Zr5Sb3 (space group No. 193) | r2SCAN meta-GGA | length of lattice vector a: 8.486 Å | lattice parameter c: 5.786 Å [lab value: a = 8.405, c = 5.764 Å (hexagonal Mn5Si3-type, powder XRD Rietveld refinement)]
ordered SrPb2Te0.5Se2.5 (space group No. 5) | PET-OMat-S (machine-learned potential) | K_0: 42 GPa
In2GaAsSb2 (space group I-4m2) | DFT (PBEsol) (remark: without LO-TO splitting) | ω_max(Γ): 209 cm⁻¹
Ga5AlP4As2 (space group No. 6), N-for-P substitution (N_P) (site 1 of 4), site fraction 1/8 | r2SCAN meta-GGA | length of lattice vector a: 6.680 Å | length of lattice vector b: 3.857 Å | lattice parameter c: 9.414 Å | average distance from the impurity site to the 4 nearest atoms: 2.083 Å | volume change per atom: -4.176 %
MgIn12Sn3 (space group No. 123), neutral Mg antisite on the In site (Mg_In) (site 4 of 5), 32-atom supercell, elemental reference states | BLYP (remark: doubtful: it includes the strain energy of another functional's geometry) | formation energy E_f: -0.49 eV
BaRh2Sn (space group No. 194) | PET-OMAD-S (machine-learned potential) | atomic volume: 24.2 Å³/atom
Ti2WNi (space group No. 225), neutral Ti antisite on the Ni site (Ti_Ni), supercell of 32 atoms | r2SCAN meta-GGA | density of states N(E) averaged over approximately E_F ± 0.4 eV: 0.695 states/eV per atom
Hf3TiIn (space group No. 63) | MACE-MPA-0 (machine-learned potential) | enthalpy of formation: -0.07 eV/atom
CeCu2Si2(100) surface (space group No. 139), 8.1 Å thick film | r2SCAN meta-GGA | E_surf: 1.76 J m-2
AlGeP (space group No. 156), Pb-for-Ge substitution (Pb_Ge) (next to 1 Al and 3 Ge), site fraction 1/8 | DFT (PBEsol) | substitutional energy: 1.24 eV
Ti3MoRh (space group No. 63) | DFT (PBEsol) | Debye temperature (elastic): 425.2 K
SrAl (space group Cmcm), neutral Al-on-Sr antisite, 32-atom cell | r2SCAN meta-GGA | density of states N(E) averaged over approximately E_F ± 0.4 eV: 0.595 states/eV per atom